Calculated properties

At the rVV10 level, TiSe3 (P21/m) shows a bulk modulus of 35 GPa. According to DD-RSH-CAM, Al4N3P (Cm) (+2.25% [010]/[100] shear strain) has a calculated band gap of 1.5 eV. According to DD-RSH-CAM, AgMgCsSe2 (Cmme) has a calculated band gap of 3.9 eV. According to r2SCAN meta-GGA, Sn6SiC (P3m1) (biaxial ε_∥ = +0.75%, (0001) plane) has a density of states within about 0.2 eV of the Fermi level of 0.230 states/eV per atom, an energy relative to the unstrained cell of 0.973 meV/atom and a mean in-plane stress, positive in tension of 0.771 GPa. According to HSE06 hybrid DFT, SiGe (P3m1) (pressurized to 6 GPa) (remark: without LO-TO splitting) has a highest zone-center phonon of 447 cm⁻¹. In the lab, Si0.5Ge0.5 (diamond-type random alloy, Fd-3m) shows a highest zone-centre phonon of 490 cm⁻¹ (film, 300 K, Raman scattering). At the r2SCAN meta-GGA level, AlV2 (Fmmm) shows a phonon-limited resistivity at 300 K of 28 μΩ cm. According to r2SCAN meta-GGA, PbLaSbO6 (P312) (biaxial ε_∥ = -1%, (11-20) plane) has a lattice constant a of 5.443 Å, a lattice constant c of 5.128 Å, a density of 7.048 g/cm³, a mean distance to the nearest neighbour of 2.063 Å, a shortest distance from Pb to its first shell of neighbours of 2.162 Å and a longest distance from Pb to its first shell of neighbours of 2.178 Å. According to r2SCAN+D3(BJ)-ATM, SrMgCuSi2 (I-4m2) (on the lattice of SrMgAuSi2) has a density of states within about 0.2 eV of the Fermi level of 0.227 states/eV per atom. According to GGA-PBEsol, GaOsNbCa (F-43m) has a Poisson's ratio (Hill average) of 0.345, a longitudinal speed of sound in a polycrystal of 4.796 km/s, a transverse speed of sound in a polycrystal of 2.333 km/s and an elastic Debye temperature of 306.2 K. At the PET-OMAD-S (machine-learned potential) level, Al2Ga3InP6 (Cm) shows a volume of 21 Å³ per atom. According to PET-OMAD-S (machine-learned potential), pyrite-type PdSe2 (biaxial ε_∥ = +1.5%, (001) plane) has an energy relative to the unstrained cell of 2.270 meV/atom and a mean in-plane stress, positive in tension of 1.344 GPa. At the HSE06 hybrid DFT level, AlMnSi (P4/nmm) shows a magnetic moment of 1.1 μB per atom. At the r2SCAN meta-GGA level, CsRb3Pd2H8 (P-4) shows a highest zone-centre vibration of the computed cell of 1873 cm⁻¹ and an energy of mixing from Cs2PdH4 and Rb2PdH4 in the P42/mnm structure of 3.034 meV/atom. According to r2SCAN meta-GGA, Ba5V4O15 (P-3m1) has a formation energy of -2.9 eV per atom. According to HSE06 hybrid DFT, Ti2GeSi3 (Cm) (remark: doubtful: it includes the strain energy of another functional's geometry) has a formation energy of -0.3 eV per atom. At the HSE06 hybrid DFT level, LiO (C2/m) (under uniaxial strain of -2.4% in the [010] direction) shows a calculated band gap of 4.8 eV. When unstrained LiO (P63/mmc) is measured, the optical gap is 3.0 eV (powder, 295 K, UV/Vis diffuse reflectance). At the GGA-PBEsol level, β-GaCo (under uniaxial strain of +2% in the [001] direction) shows a volume of 12 Å³ per atom. Experiment gives unstrained GaCo (Pm-3m) a volume of 11.92 Å³/atom (diffraction). According to r2SCAN meta-GGA, CaMgLaWO6 (Cm) has a formation energy of -2.8 eV per atom. At the HSE06 hybrid DFT level, pyrite-type ZnO2 (biaxial ε_∥ = +0.5%, (110) plane) shows a calculated smallest direct gap of 4.570 eV. At the HSE06 hybrid DFT level, MoBa3O6 (C2/m) (biaxial ε_∥ = -0.75%, (001) plane) shows a calculated smallest direct gap of 3.807 eV, an energy relative to the unstrained cell of 0.658 meV/atom and a mean in-plane stress, positive in tension of -0.842 GPa. According to DFT-LDA, MoHfS3Te (P3m1) (biaxial ε_∥ = +1.6%, (0001) plane) has a density of states within about 0.2 eV of the Fermi level of 0.347 states/eV per atom, an energy relative to the unstrained cell of 6.551 meV/atom and a mean in-plane stress, positive in tension of 3.319 GPa. According to GGA-PBEsol, C15 Cr2Nb has a density of states within about 0.2 eV of the Fermi level of 1.167 states/eV per atom, a shear modulus (Hill average) of 63.93 GPa, a Young's modulus (Hill average) of 176.6 GPa, an elastic constant C11 of 321.5 GPa, an elastic constant C12 of 210.9 GPa and an elastic constant C44 of 70.46 GPa. When it is measured, the shear modulus is 79.6 GPa (experiment quoted from Chu et al. 1995) and the Young's modulus is 220 GPa (Laves). According to OFR2, A15 Cr3Si (ε_biax = -3% in the (111) plane, all other strains zero) has a calculated band gap of 0.0 eV. Experimentally, unstrained Cr3Si (A15, Pm-3n) has a band gap of 0 eV (metallic, no gap). According to PET-MAD-S 1.6 (machine-learned potential), PbPt4 (I4/m) has an elastic constant C44 of 39.74 GPa, a Poisson's ratio (Hill average) of 0.420, a longitudinal speed of sound in a polycrystal of 3.284 km/s, a transverse speed of sound in a polycrystal of 1.219 km/s and an elastic Debye temperature of 160.3 K.